PET-OMat-S (machine-learned potential) gives CdHgSTe (Cm) an E_f of -0.31 eV/atom.
DFT (r2SCAN) gives NaHgPS4 (I-4) an a-axis lattice constant of 6.407 Å, a lattice constant c of 9.151 Å, a density of 3.384 g/cm^3 and a nearest-neighbor distance averaged over all atoms of 2.222 Å.
When unstrained BN (hexagonal (hBN), P63/mmc) is measured, the optical gap is 5.9 eV (electron energy loss spectroscopy). rev-vdW-DF2 predicts that h-BN (P63/mmc) (uniaxially strained by +3.6% along [1-100], zero transverse strain) has a calculated band gap Eg of 3.92 eV.
DFT (PBEsol) gives In2B5N6P (R3m) an average volume per atom of 9.1 A^3/atom.
DFT (LDA) gives Lu2ZnSb (Amm2) an E_f of -0.64 eV/atom.
DFT (r2SCAN) predicts that TaNbCu3In3 (P4mm) (remark: without LO-TO splitting) has a highest Γ-point phonon frequency of 225 cm-1.
DFT (PBEsol) gives TaNbMoPd (F-43m) a bulk modulus K of 226 GPa.
PET-OMat-S (machine-learned potential) gives Ag2In2Se3S (Pm) a bulk modulus K of 39 GPa.
DFT (PBEsol) predicts that Li2MgZnAs2 (P-4m2) (m/n superlattice, m = 1, n = 1) has a me* of 0.10 m_e.
hybrid DFT (HSE06) predicts that MgGa2HfO6 (R3) has a me* of 0.37 m_e.
DFT (PBEsol) gives RbF2 (I4/mmm) (under uniaxial strain of +3% in the [100] direction) (remark: without LO-TO splitting) a highest Γ-point phonon frequency of 425 cm-1.
r²SCAN+SOC gives Mo2CuC (P63/mmc) a calculated band gap Eg of 0.00 eV.
PET-OMAD-S (machine-learned potential) gives SrMgIn2 (Fm-3m) an average volume per atom of 26.3 A^3/atom.
Experimentally, Sn3PO4F3 (R3) has a = 11.87, c = 4.69 Å (diffraction). DFT (r2SCAN) gives Sn3PO4F3 (R3) an a-axis lattice constant of 11.96 Å, a lattice constant c of 4.641 Å, a density of 4.406 g/cm^3 and a nearest-neighbor distance averaged over all atoms of 1.834 Å.
DFT (PBEsol) gives Y2Au2Te (P-6m2) an average volume per atom of 25.7 A^3/atom.
hybrid DFT (HSE06) gives HfCoNiSi2 (I-4m2) an E_f of -0.78 eV/atom.
DFT (LDA) predicts that MnSeF (P3m1) has a net spin moment of 1.33 μB per atom.
PBEsol+SOC predicts that CeAg2Ga (Fm-3m) has a net spin moment of 0.13 μB per atom.
DFT (PBEsol) predicts that Sc2BiAsO6 (R3m) has a static dielectric constant ε0 of 14.4.
vdW-DF3-opt1 predicts that Ba2Sr2ZnCd (Amm2) has a DOS near EF (about ±0.4 eV) of 0.914 states/eV per atom and an energy relative to the composition-weighted average of Ba4ZnCd and Sr4ZnCd in their Cmmm forms of -0.315 meV atom⁻¹.
PET-OMat-S (machine-learned potential) gives Ga3AlP2Sb2 (P3m1) (under uniaxial strain of +2% in the [11-20] direction) (remark: without LO-TO splitting) a highest Γ-point phonon frequency of 399 cm-1.
PET-OMat-S (machine-learned potential) gives Nb2Pt3 (I4/mmm) a lowest ω_opt(Γ) (< 0 if imaginary) of 67.87 cm-1.
PET-OMat-S (machine-learned potential) predicts that Au2AgGa2 (P-3m1) has an E_f of -0.17 eV/atom.
HLE16 gives Mg6SeS5 (P-62m) an orientationally averaged electronic relative permittivity εr,∞ of 4.674, a static refractive index n(0) averaged over directions of 2.162 and a birefringence Δn (ne − no) of -0.013.